crystal	symmetry	system	functional	calculated smallest direct gap [eV]	expt.
ordered In$_{0.5}$Ga$_{0.5}$S	P$\bar{6}$m2	same cell size and shape as InGaSe$_2$	rSCAN	0.857	-
AgBiCrMoO$_8$	I$\bar{4}$	biaxially strained by -2% in the (110) plane	DFT (PBE)	1.500	-
ordered Sn$_{0.25}$Ge$_{0.75}$O$_2$	C2/m	biaxially strained by -1% in the (001) plane	PBE0@PBE	3.507	-
ScLuAl2O6	P-3m1	-	DFT (PBEsol)	4.094	-
cubic PbF$_2$	-	biaxially strained by -3% in the (111) plane	LAK	5.123	unstrained PbF2 (cubic, Fm-3m): band gap 5.0 eV
AgCuCl$_2$	P3m1	at 2 gigapascals	HSEsol	1.937	-
ordered Ga$_{0.25}$Al$_{0.75}$Sb$_{0.5}$As$_{0.5}$	Pm	under uniaxial strain of +2% in the [010] direction	HSE06@PBE	0.911	-
LaScO$_3$	P6$_3$/mmc	-	revPBE	3.498	LaScO3 (Pnma): band gap 6.0 eV (onset of optical conductivity)
La$_2$O$_2$Te	I4/mmm	biaxially strained by +1% in the (001) plane	hybrid DFT (HSE06)	3.087	-
cubic perovskite LaAlO$_3$	-	-	GW (G0W0@PBE)	4.972	LaAlO3 (R-3c): band gap 5.6 eV (single crystal, optical measurement)
MgIn$_2$Te$_4$	I$\bar{4}$	-	hybrid DFT (HSE06)	1.887	-
In3Ga2Al3P8	Cm	+1.5% biaxial strain in the (001) plane, other dimensions held	DFT (PBEsol)	1.284	-
ordered In$_{0.75}$Al$_{0.25}$P$_{0.5}$As$_{0.5}$	Cm	biaxially strained by +3% in the (100) plane	DFT (LDA)	0.310	-
Si5GeN8	Pm	+3% uniaxial strain along [100]	GFN1-xTB (tight binding)	3.758	-
Al$_3$PAsSb	P3m1	-	B3PW91	1.795	-
In$_5$GaP$_6$	P3m1	uniaxial ε_[0001] = +1.5%, ε$_⊥$ = 0	HSE06@PBE	1.147	-
Zn$_3$Al$_2$SnO$_8$	Cm	same cell size and shape as Cd$_3$Al$_2$SnO$_8$	DFT (PBEsol)	1.173	-
ordered In$_{0.25}$Sc$_{0.5}$Al$_{0.25}$N	P3m1	-	DFT (r2SCAN)	2.316	-
rocksalt MgSe	-	under uniaxial strain of +0.75% in the [110] direction	GW (G0W0@PBE)	3.549	unstrained MgSe (zinc blende, F-43m): band gap 4.05 eV (300 K)
ordered MoSe$_{0.5}$S$_{1.5}$	-	sheet, in-plane ε$_{xx}$ = ε$_{yy}$ = -1.6%	HSE03	2.190	-
ScAlO$_3$	Cm	-	GW (G0W0@PBE)	6.743	-
GeBi$_2$Te$_4$	R3m	-	r2SCAN+rVV10	0.479	GeBi2Te4 (R-3m): band gap 0.18 eV
Al3As2Sb	P3m1	-	DFT (LDA)	0.356	-
Pb$_3$HfTi$_2$O$_9$	P4mm	-	hybrid DFT (HSE06)	3.916	-